Calculated properties

crystal & space group & case & method & remark & formation energy from the elements [eV atom⁻¹] & experiment \\
\hline
Sn2GeSe6 & P-31m & nanosheet, 1L & PBE+D3(BJ) & - & -0.19 & - \\
TaNb2WO8 & P-1 & - & DFT-PBEsol & - & -2.48 & - \\
ε-Ag3Sn & Pmmn & - & DFT-PBEsol & - & -0.05 & formation enthalpy -18.76 kJ/mol (298.15 K, solid-state EMF at 327-427 K) \\
WMoSeTe3 & Pm & - & rev-vdW-DF2 & - & -0.26 & - \\
InGaSe2 & R3m & - & PBE+D3 & doubtful: it includes the strain energy of another functional's geometry & -0.55 & - \\
Pt2Cd3Ga & Pn-3m & - & PET-OMAD-S (machine-learned potential) & - & -0.23 & - \\
ThB12 & Fm-3m & - & rVV10 & doubtful: it includes the strain energy of another functional's geometry & -0.22 & - \\
ScGa3O6 & R3 & - & MACE-MPA-0 (machine-learned potential) & - & -2.31 & - \\
HfPtGe2 & Pmn2_1 & - & r2SCAN+rVV10+SOC & doubtful: it includes the strain energy of another functional's geometry & -0.52 & - \\
In2SeS & P3m1 & - & DFT (LDA) & doubtful: it includes the strain energy of another functional's geometry & -0.52 & - \\
Ta4NbC5 & R-3m & - & rSCAN & doubtful: it includes the strain energy of another functional's geometry & -0.74 & - \\
As2S3 & - & nanosheet & MACE-MPA-0 (machine-learned potential) & - & -0.13 & - \\
CuAl2O4 spinel & - & - & DFT-PBE & - & -2.27 & formation enthalpy -1823 kJ/mol, or -2.6984 eV/atom (298 K) \\
Sc4InAl3N8 & P2/m & - & DFT-PBE & doubtful: it includes the strain energy of another functional's geometry & -1.43 & - \\
karrooite (MgTi2O5) & Cmcm & - & PW91 & doubtful: it includes the strain energy of another functional's geometry & -3.11 & formation enthalpy -2508 kJ/mol (powder, 298 K, quoted from thermochemical tables) \\
HfZr3N4 & P-6m2 & - & DFT-PBEsol & - & -1.93 & - \\
W2MoSi6 & C222 & - & DFT (r2SCAN) & doubtful: it includes the strain energy of another functional's geometry & -0.31 & - \\
BaSrCl4 & P4/mmm & - & DFT-PBEsol & - & -2.60 & - \\
CuInTe2 & I-42d & - & MACE-MPA-0 (machine-learned potential) & - & -0.30 & formation enthalpy -107.1 kJ/mol \\
antifluorite Ir2P & - & - & rev-vdW-DF2 & doubtful: it includes the strain energy of another functional's geometry & -0.35 & - \\
Pb4HfZrTi2O12 & I4mm & - & DFT-PBEsol & - & -2.50 & - \\
phenacite-type Ge3N4 & - & - & DFT-PBEsol & doubtful & -0.16 & Ge3N4 (phase not stated): formation enthalpy -61.9 kJ/mol (298 K) \\
Hf3TaTi4Si8 & Pm & - & DFT-PBE & doubtful: it includes the strain energy of another functional's geometry & -0.72 & - \\
GeSSe & P3m1 & nanosheet, 1L & PBE+D3(BJ) & - & -0.17 & - \\
Mn2Fe5Co & C2/m & - & PET-OMat-S (machine-learned potential) & - & 0.05 & - \\
Mo4SSeTe6 & Pm & - & DFT (r2SCAN) & doubtful: it includes the strain energy of another functional's geometry & -0.42 & - \\
HfTiO4 & P2_1 & - & DFT-PBEsol & - & -3.37 & HfTiO4 (orthorhombic alpha-PbO2 type, disordered, Pbcn): formation enthalpy -2034 kJ/mol, or -3.513 eV/atom (powder, 298 K, oxide-melt solution calorimetry with tabulated oxide enthalpies) \\
TiSn3Se8 & P2/m & - & PET-OMat-S (machine-learned potential) & doubtful: it includes the strain energy of another functional's geometry & -0.47 & - \\
Al2AsBi & R3m & - & PET-MAD-S 1.6 (machine-learned potential) & - & -0.23 & - \\
Mo2SSe2Te & P2_1/m & nanosheet, 1L & r2SCAN+D3(BJ) & - & -0.62 & - \\
CoNiSi2 & P2_1 & - & DFT (LDA) & doubtful: it includes the strain energy of another functional's geometry & -0.63 & - \\
ZrO2 & P4_2/nmc & - & DFT-PBE & doubtful: it includes the strain energy of another functional's geometry & -3.41 & ZrO2 (phase not stated): formation enthalpy -3.731 eV/atom (298 K) \\